Calculated properties

Crystal  Space group  System  Method  Result  observed
La$_{2}$AlGaO$_{6}$  P4/mmm  1/1 SL  MACE-MPA-0 (machine-learned potential)  cell volume per atom 11.5 Å³ per atom  -
Cs$_{2}$Pb$_{2}$Br$_{3}$Cl$_{3}$  R$\bar{3}$m  2/2 SL  PBEsol  theoretical density 4.511 g/cm³; average distance from each atom to its closest neighbor 3.083 Å; a-axis length 8.112 Å; lattice parameter c 39.77 Å; average bond length from Cl to its 2 closest atoms 2.811 Å; average bond length from Br to its 2 closest atoms 2.929 Å  -
HfZr$_{2}$MoN$_{4}$  Cm  -  r2SCAN  average bond length from N to its 6 closest atoms 2.283 Å  -
Ti$_{2}$NiCu  P4/nmm  -  EAM (force field)  elastic tensor component C$_{44}$ 77.64 GPa; highest phonon frequency at q = 0 for the cell used in the calculation 288.2 cm⁻¹; polycrystalline Poisson's ratio ν (Hill average) 0.354; polycrystalline longitudinal sound velocity 5.110 km s⁻¹; transverse wave speed c$_{T}$ in a polycrystalline solid 2.428 km s⁻¹; θ$_{D}$ from elastic constants 333.2 K  -
PtTe  -  nanosheet, 2L, parallel, top-layer Te over bottom-layer Pt  rev-vdW-DF2  WF 4.82 eV  -
CdHgSe$_{2}$  P3m1  4/4 SL  PBEsol  theoretical density 6.846 g/cm³; average distance from each atom to its closest neighbor 2.645 Å; a-axis length 4.322 Å; lattice parameter c 28.24 Å; average bond length from Cd to its 4 closest atoms 2.637 Å; average bond length from Hg to its 4 closest atoms 2.657 Å  -
Hf$_{4}$CN$_{3}$  C2/m  -  PET-OMat-S (machine-learned potential)  cell volume per atom 11.9 Å³ per atom  -
FeCoB$_{2}$  Pmma  1/1 SL  rev-vdW-DF2  magnetic moment per atom 0.18 Bohr magnetons per atom  -
In$_{4}$AsPSb$_{2}$  P222  3/3 SL  PBEsol  cell volume per atom 30.6 Å³ per atom  -
PtAu  Cmme  4/4 SL  PBEsol  cell volume per atom 16.1 Å³ per atom  -
SnSe2  -  sheet, two layers, parallel, Se over Se  PBE+D3(BJ)  calculated bandgap 0.69 eV  -
antimony triselenide (Sb$_{2}$Se$_{3}$)  -  nanosheet, bilayer, 180° twist, Se on top of Se  optB88-vdW  calculated bandgap 0.45 eV  -
matlockite-type BaFBr  P4/nmm  -  GLLB-SC  calculated bandgap 8.26 eV  optical gap 7.6 eV (excitation spectrum threshold)
PbSb2Te4  -  sheet, two layers, parallel, Te over Te  HSEsol  EA 4.32 eV  -
cadmium(II) iodide (CdI$_{2}$)  -  nanosheet  PBE+D3(BJ)  a-axis length 4.242 Å; average distance from each atom to its closest neighbor 3.006 Å; thickness d from the bottommost to the topmost atom 3.484 Å  -
half-Heusler NiZnSb  -  -  PBEsol  DOS within ~0.4 eV of E$_{F}$ 0.370 states/eV per atom  -